DFT results

crystal	space group	system	functional	result	measured
GaSb	F-43m, #216	fixed InSb cell	MACE-MPA-0 (machine-learned potential)	shear modulus (VRH average) 18.32 GPa; modulus of elasticity (Hill average) 38.05 GPa; C11 31.60 GPa; C12 4.81 GPa; C44 22.60 GPa; Poisson's ratio (Voigt–Reuss–Hill average) 0.038	unstrained GaSb (F-43m): shear modulus = 34 GPa (polycrystal, 298 K); unstrained GaSb (zincblende, F-43m): Young's modulus = 88 GPa (isotropic polycrystal average), C11 = 88.42 GPa (298 K), C12 = 40.37 GPa (single crystal, 298 K), C44 = 43.3 GPa (single crystal), Poisson's ratio = 0.31
Mg3ZnO4	R-3m	-	MACE-MPA-0 (machine-learned potential)	shear modulus (VRH average) 90.61 GPa; modulus of elasticity (Hill average) 227.2 GPa; relative energy vs. the P3m1 polymorph -26.96 meV/atom; Poisson's ratio (Voigt–Reuss–Hill average) 0.254; polycrystalline longitudinal sound velocity 7.995 km s⁻¹; polycrystalline transverse sound velocity 4.593 km s⁻¹	-
NaH	Fm-3m	-	DFT (PBE)	shear modulus (VRH average) 19.38 GPa; modulus of elasticity (Hill average) 45.54 GPa; C11 43.97 GPa; C12 13.05 GPa; C44 22.53 GPa	-
cubic ZrO2	Fm-3m	-	rigid-ion Morse (force field)	shear modulus (VRH average) 161.8 GPa; modulus of elasticity (Hill average) 412.1 GPa; relative energy vs. the P21/c polymorph 12.64 meV/atom; Poisson's ratio (Voigt–Reuss–Hill average) 0.273; polycrystalline longitudinal sound velocity 9.151 km s⁻¹; polycrystalline transverse sound velocity 5.111 km s⁻¹	Young's modulus = 200 GPa (cubic, ceramic, 293 K), Poisson's ratio = 0.32 (cubic, ceramic, cubic form); ZrO2 (monoclinic, P21/c): shear modulus = 97 GPa (polycrystal, extrapolated to zero porosity); ZrO2 (phase not stated): longitudinal speed of sound = 7020 m/s (ceramic, sample density 5.70 g/cm3), transverse speed of sound = 3660 m/s (ceramic, sample density 5.70 g/cm3)
SrPbRu2O6	P4/mmm, #123	-	SevenNet-0 (machine-learned potential)	shear modulus (VRH average) 39.31 GPa; modulus of elasticity (Hill average) 108.8 GPa; C11 193.8 GPa; C12 140.7 GPa; C13 136.6 GPa; C33 186.6 GPa	-
CdHgZnS3	P3m1, #156	-	Stillinger-Weber (force field)	shear modulus (VRH average) 32.73 GPa; modulus of elasticity (Hill average) 85.99 GPa; C11 127.5 GPa; C12 53.31 GPa; C13 50.87 GPa; C33 127.8 GPa	-
2H-CuScO2	-	-	MACE-MPA-0 (machine-learned potential)	shear modulus (VRH average) 40.79 GPa; modulus of elasticity (Hill average) 111.5 GPa; C11 212.1 GPa; C12 73.66 GPa; C13 95.67 GPa; C33 334.2 GPa	-
MgCoNi2C	P4/mmm	-	SevenNet-0 (machine-learned potential)	shear modulus (VRH average) 32.49 GPa; modulus of elasticity (Hill average) 90.45 GPa; C11 205.7 GPa; C12 123.9 GPa; C13 89.13 GPa; C33 242.9 GPa	-
Hf2N2S	P63/mmc	-	PET-OMAD-S (machine-learned potential)	shear modulus (VRH average) 75.96 GPa; modulus of elasticity (Hill average) 199.1 GPa; C11 295.1 GPa; C12 164.9 GPa; C13 99.56 GPa; C33 270.2 GPa	-
sphalerite-type CdSe	-	-	DFT (PBEsol)	shear modulus (VRH average) 15.30 GPa; modulus of elasticity (Hill average) 41.82 GPa; relative energy vs. the wurtzite polymorph -1.10 meV/atom	CdSe (F-43m): Young's modulus = 53 GPa (film, on GaSb (211)B substrate, nanoindentation); CdSe (P63mc): shear modulus = 15.3 GPa
GeSi3O8	P2/m	-	MACE-MPA-0+D3(BJ) (machine-learned potential)	shear modulus (VRH average) 189.0 GPa; modulus of elasticity (Hill average) 461.4 GPa; Poisson's ratio (Voigt–Reuss–Hill average) 0.221; polycrystalline longitudinal sound velocity 10.57 km s⁻¹; polycrystalline transverse sound velocity 6.327 km s⁻¹; Debye temperature Θ_D from the average sound velocity 1027 K	-
CuAu-ordered InAlAs2	P-4m2, #115	-	PET-OMat-S (machine-learned potential)	shear modulus (VRH average) 31.28 GPa; modulus of elasticity (Hill average) 79.34 GPa; C11 106.2 GPa; C12 22.77 GPa; C13 43.09 GPa; C33 83.21 GPa	-
In3Ga2AlP6	Cm	-	GFN1-xTB (tight binding)	shear modulus (VRH average) 31.79 GPa; modulus of elasticity (Hill average) 82.86 GPa; Poisson's ratio (Voigt–Reuss–Hill average) 0.303; H_V (empirical estimate) 4.800 GPa; polycrystalline longitudinal sound velocity 5.289 km s⁻¹; polycrystalline transverse sound velocity 2.810 km s⁻¹	-
Mg4Zn3O7	R3m, #160	-	rigid-ion Morse (force field)	shear modulus (VRH average) 105.8 GPa; modulus of elasticity (Hill average) 264.6 GPa; energy relative to the R-3m ordering with 43% unlike pairs 0.135 meV/atom; Poisson's ratio (Voigt–Reuss–Hill average) 0.251; polycrystalline longitudinal sound velocity 7.855 km s⁻¹; polycrystalline transverse sound velocity 4.528 km s⁻¹	-
rock-salt TiC	-	-	GFN1-xTB (tight binding)	shear modulus (VRH average) 140.7 GPa; modulus of elasticity (Hill average) 360.2 GPa; C11 463.8 GPa; C12 177.5 GPa; C44 139.1 GPa; Poisson's ratio (Voigt–Reuss–Hill average) 0.280	shear modulus = 182 GPa (cubic, 293 K, polycrystal average from single-crystal data), Young's modulus = 451 GPa (fcc), C11 = 500 GPa (cubic, single crystal, 298 K), C12 = 113 GPa, C44 = 178 GPa (halite, single crystal), Poisson's ratio = 0.182 (rock salt)
ScGaN2	P4/mmm, #123	-	DFT-LDA	shear modulus (VRH average) 150.6 GPa; modulus of elasticity (Hill average) 369.0 GPa; C11 457.2 GPa; C12 82.53 GPa; C13 140.5 GPa; C33 372.9 GPa	-
FeAg3	Pmm2, #25	-	PET-OMat-S (machine-learned potential)	shear modulus (VRH average) 33.20 GPa; modulus of elasticity (Hill average) 89.43 GPa; Poisson's ratio (Voigt–Reuss–Hill average) 0.347; polycrystalline longitudinal sound velocity 3.857 km s⁻¹; polycrystalline transverse sound velocity 1.867 km s⁻¹; Debye temperature Θ_D from the average sound velocity 245.2 K	-
Ba3SnTi2O9	Cmm2, #35	-	DFT (PBEsol)	shear modulus (VRH average) 93.82 GPa; modulus of elasticity (Hill average) 230.8 GPa	-
Al3PAs2	I-4m2, #119	fixed Ga3PAs2 cell	r2SCAN+rVV10	shear modulus (VRH average) 47.09 GPa; modulus of elasticity (Hill average) 119.5 GPa; C11 158.6 GPa; C12 35.47 GPa; C13 65.28 GPa	-
SrCaNCl	R3m, #160	-	DFT (PBEsol)	shear modulus (VRH average) 36.78 GPa; modulus of elasticity (Hill average) 91.08 GPa; C11 116.7 GPa; C12 34.77 GPa; C13 28.97 GPa	-
LiMoSe2	R-3m	-	PET-OMAD-S (machine-learned potential)	shear modulus (VRH average) 32.97 GPa; modulus of elasticity (Hill average) 84.52 GPa; C11 109.0 GPa; C12 19.13 GPa; C13 55.40 GPa; C33 117.2 GPa	-
hexagonal ZnS	-	initially wurtzite	Stillinger-Weber (force field)	shear modulus (VRH average) 22.27 GPa; modulus of elasticity (Hill average) 61.13 GPa; relative energy vs. the R3m polymorph 0.00 meV/atom	shear modulus = 33.3 GPa (single crystal), Young's modulus = 87.3 GPa (single crystal)
rock-salt RbCl	Fm-3m	-	r2SCAN+D3(BJ)	shear modulus (VRH average) 8.75 GPa; modulus of elasticity (Hill average) 22.69 GPa; C11 46.38 GPa; C12 4.60 GPa; C44 4.44 GPa	shear modulus = 7.5 GPa (cubic, polycrystal, 293 K), Young's modulus = 21 GPa (cubic, polycrystal, 293 K), C11 = 36.34 GPa (NaCl structure, single crystal, 298 K, adiabatic, ultrasonic), C12 = 6.12 GPa (cubic, single crystal, 300 K), C44 = 4.71 GPa (single crystal, 259 K)
Hf3ZrN4	C2/m, #12	-	MACE-MPA-0 (machine-learned potential)	shear modulus (VRH average) 129.4 GPa; modulus of elasticity (Hill average) 335.0 GPa; Poisson's ratio (Voigt–Reuss–Hill average) 0.294; polycrystalline longitudinal sound velocity 6.079 km s⁻¹; polycrystalline transverse sound velocity 3.283 km s⁻¹; Debye temperature Θ_D from the average sound velocity 479.1 K	-
In5NAs4	R3m, #160	-	MACE-MPA-0 (machine-learned potential)	shear modulus (VRH average) 19.63 GPa; modulus of elasticity (Hill average) 53.04 GPa; C11 87.81 GPa; C12 47.93 GPa; C13 38.51 GPa; C33 108.2 GPa	-
Fe4Co3Ni	Im-3m, #229	-	EAM (force field)	shear modulus (VRH average) 61.40 GPa; modulus of elasticity (Hill average) 164.7 GPa; C11 199.8 GPa; C12 158.8 GPa; C44 122.7 GPa	-
LaYNb2O8	C2, #5	-	MACE-MPA-0 (machine-learned potential)	shear modulus (VRH average) 47.63 GPa; modulus of elasticity (Hill average) 126.3 GPa	-
HgZnSiS4	I-4	on the lattice of HgZnSiSe4	DFT (PBE)	shear modulus (VRH average) 18.48 GPa; modulus of elasticity (Hill average) 43.66 GPa; C11 38.45 GPa; C12 9.99 GPa; C13 16.49 GPa	-
MnFe3	R-3m	-	MEAM (force field)	shear modulus (VRH average) 80.08 GPa; modulus of elasticity (Hill average) 206.8 GPa; C11 296.2 GPa; C12 109.2 GPa; C13 88.06 GPa; C33 322.5 GPa	-
BaFe2TiO6	R3, #146	-	PET-OMat-S (machine-learned potential)	shear modulus (VRH average) 55.90 GPa; modulus of elasticity (Hill average) 147.4 GPa; C11 254.5 GPa; C12 100.0 GPa; C13 73.74 GPa; C33 222.0 GPa	-
Cd2TiSiO6	P4/mmm	-	SevenNet-l3i5 (machine-learned potential)	shear modulus (VRH average) 81.63 GPa; modulus of elasticity (Hill average) 216.5 GPa; C11 350.1 GPa; C12 147.8 GPa; C13 152.8 GPa; C33 275.0 GPa	-
InGaSe2	P-6m2, #187	-	PBE+D4	shear modulus (VRH average) 15.88 GPa; modulus of elasticity (Hill average) 39.57 GPa; C11 78.52 GPa; C12 23.71 GPa; C13 16.34 GPa	-